Calculated properties

A Pb dopant on an Ag site (Pb_{Ag}) in delafossite silver gallium oxide in R3̄m, no. 166 (substituted fraction x = 1/7) was studied in DFT-r2SCAN, where its net spin moment of the cell equals 0.964 μB and its largest spin moment on one atom equals 0.088 μB.
Within HSE06+D3, a sheet of Zr₄SnSe₁₀ in C2/m, no. 12 (2 ML) is found to have a cleavage energy of 0.2 J/m2.
A (110) slab of BaPdIn in P2₁3, no. 198 (slab thickness = 10.1 Å) was studied in DFT-PBEsol, where its surface energy equals 0.6 J/m2.
Within DFT-HSE06, a (101̄0) slab of La₃AuGa₃Ge₂ in P6̄2m, no. 189 (slab thickness = 6.3 Å) is found to have a density of states within about 0.2 eV of the Fermi level of 0.275 states/eV per atom.
Within DFT-PBEsol, a (101) slab of V₈Mo in I4/mmm, no. 139 (slab thickness = 11.3 Å) is found to have a work function of 4.0 eV.
Within DFT-r2SCAN, a W dopant on a Ta site (W_{Ta}) (site 1 of 5) in Ta₅Nb₅C₂N₃ in P3m1, no. 156 (doped with 20% tungsten) is found to have a lattice constant a of 3.111 Å, a lattice constant c of 24.25 Å, a mean distance from the doped site to its 3 nearest neighbours of 2.134 Å and a change in volume per atom of -1.051 %.
Within DFT (LDA), a Br dopant on a S site (Br_{S}) (site 5 of 5) in Zr₄S₅SeTe₂ in Pm, no. 6 (substituted fraction x = 1/15) is found to have a density of states within about 0.4 eV of the Fermi level of 0.304 states/eV per atom.
A (112̄0) slab of Y₂SnC in R3̄m, no. 166 (slab thickness = 3.6 Å) was studied in DFT-PBEsol, where its density of states within about 0.2 eV of the Fermi level equals 0.436 states/eV per atom.
A Lu dopant on a Zr site (Lu_{Zr}) in cubic magnesium hexafluorozirconate (substituted fraction x = 1/4) was studied in r²SCAN+rVV10, where its substitution energy equals 4.2 eV.
Within DFT-HSE06, the (100) surface of NbW4 in C2/m (6.5 Å film) (remark: doubtful: it includes the strain energy of another functional's geometry) is found to have a surface energy of 4.1 J/m2.
Zn₄Hg₄SeSTe₆ in Cm, no. 8 was studied in PET-OMAD-S (machine-learned potential), where its highest zone-centre vibration of the computed cell equals 290.6 cm⁻¹ and its energy of mixing from Zn2Hg2STe3 and Zn2Hg2SeTe3 in the R3m structure equals -0.365 meV/atom.
Within DFT-HSE06, a (010) slab of ScHfAu₄ in C2/m, no. 12 (slab thickness = 7.0 Å) (remark: doubtful: it includes the strain energy of another functional's geometry) is found to have a surface energy of 1.9 J/m2.
A (110) slab of IrCo₂Ga in F4̄3m, no. 216 (slab thickness = 6.2 Å) was studied in vdW-DF, where its magnetic moment equals 0.9 μB/atom.
Within DFT-PBEsol, a (100) film of YPd2Ga (about 7 Å thick) is found to have a lattice constant a of 5.516 Å, a lattice constant b of 7.059 Å, a mean distance to the nearest neighbour of 2.600 Å and a height between the outermost atoms of 5.999 Å.
Experimentally, RbLiBr2 (Cmcm) has a volume of 31.56 Å³/atom (diffraction). RbLiBr2 in Immm was studied in DFT-r2SCAN, where its volume equals 32 Å³/atom.
Within optPBE-vdW, SrYSb in I4/mmm, no. 139 is found to have a theoretical band gap of 0.0 eV.
Within DFT-HSE06, Cu substituting for Pd in Zr2PtPdAl2 in P-6m2 (1 in 6) (remark: doubtful: the cells may differ in a second way, such as a distortion that only some of them made, so their differences needn't come from the stated change) is found to have a density of states within about 0.4 eV of the Fermi level of 0.573 states/eV per atom.
Within HSE12, a (10-10) film of Na₃Ba₃AsSb₂ (approximately 7 Å thick, indexed in the ordered unit cell, with Sr on the outermost Ba sites) is found to have an ionization potential of 3.6 eV.
Within DFT-PBEsol, Mn₂Fe₂Co in Cm, no. 8 is found to have a lattice constant a of 4.237 Å, a lattice constant b of 2.443 Å, a lattice constant c of 10.14 Å, a density of 8.963 g/cm³, a mean distance to the nearest neighbour of 2.434 Å and a mean distance from Fe to its 12 nearest neighbours of 2.456 Å.
A (112̄0) slab of LaScO₃ (lanthanum scandate) in P6̄m2, no. 187 (slab thickness = 14.8 Å) was studied in DFT-r2SCAN, where its surface energy equals 1.7 J/m2.
Within DFT-r2SCAN, a (001) slab of Sr₅Se₄Te in I4/m, no. 87 (slab thickness = 9.4 Å) is found to have a surface energy of 0.4 J/m2.
Within OFR2, a Ba dopant on a Sr site (Ba_{Sr}) in SrSi₂ (strontium disilicide) in R3̄m, no. 166 (substituted fraction x = 1/8) is found to have a density of states within about 0.4 eV of the Fermi level of 0.186 states/eV per atom.
A (110) slab of L21 NbCo₂Ga (slab thickness = 6.2 Å) was studied in PBEsol+DMFT, where its theoretical band gap equals 0.0 eV.
Within DFT-r2SCAN, the (110) surface of TiHfCN in P4/mmm (11.0 Å film) is found to have a mean distance to the nearest neighbour of 2.136 Å, a distance between the film's outermost nuclei of 8.925 Å and a shortest distance between two atoms of 2.017 Å.
Experiment gives Fe2Ni (alloy, Fm-3m) a Debye temperature of 372.7 K (from elastic constants, from ultrasonic elastic constants at 298 K). Fe₂Ni in Pnma, no. 62 was studied in PET-OMat-S (machine-learned potential), where its shear modulus (Hill average) equals 42.01 GPa, its Young's modulus (Hill average) equals 115.0 GPa, its Poisson's ratio (Hill average) equals 0.369, its longitudinal speed of sound in a polycrystal equals 4.954 km/s, its transverse speed of sound in a polycrystal equals 2.257 km/s and its elastic Debye temperature equals 336.2 K.
A (110) slab of Co₈Si in I4/mmm, no. 139 (slab thickness = 5.2 Å) was studied in SevenNet-0 (machine-learned potential), where its surface energy equals 2.6 J/m2.
AlIn₈As₉ in Cm, no. 8 (dopants close together) was studied in HISS (remark: doubtful: it includes the strain energy of another functional's geometry), where its interaction energy of the pair (negative for attraction) equals -0.003 eV.
Mn16Al15As in Fm-3m was studied in PBEsol+DMFT, where its largest lasting moment of a d shell in the paramagnet equals 2.483 μB and its largest instantaneous moment of a d shell equals 2.921 μB.
Within B3LYP, Mg₂BiSbN₄ in Pmn2₁, no. 31 is found to have a theoretical band gap of 2.1 eV.
Within DFT-PBEsol, a neutral N vacancy (next to 6 Zr) in Zr4Ti3N7 in P-1 (28-atom cell) is found to have a density of states within about 0.4 eV of the Fermi level of 0.391 states/eV per atom.
In the lab, undoped Cu2ZnGeS4 (stannite, I-42m) shows a band gap of 2.25 eV (300 K, direct). Within SG4, a Sn dopant on a Cu site (Sn_{Cu}) in stannite copper zinc germanium sulfide (substituted fraction x = 1/10) is found to have a theoretical widest gap near the Fermi level of 0.450 eV and a theoretical gap between filled and empty levels of 0.000 eV.
Within DFT-HSE06, neutral interstitial H (Hᵢ) in MgZr₂Ti in P4/mmm, no. 123 (calculated in a cell of 36 atoms) is found to have a density of states within about 0.4 eV of the Fermi level of 0.609 states/eV per atom.